{"compound": "CrF₂", "space_group": "P2₁/c, #14", "system": "ε_biax = +2.4% in the (100) plane", "method": "r²SCAN+rVV10", "V/N [Å³/atom]": 12.9, "lab value": "unstrained CrF2 (P21/c): volume 12.96 Å³/atom (diffraction)"}
{"compound": "Zr₂Nb₃C₂N₃", "space_group": "R3m, #160", "system": "ε_biax = +1% in the (11-20) plane", "method": "GGA-PBEsol", "V/N [Å³/atom]": 11.4}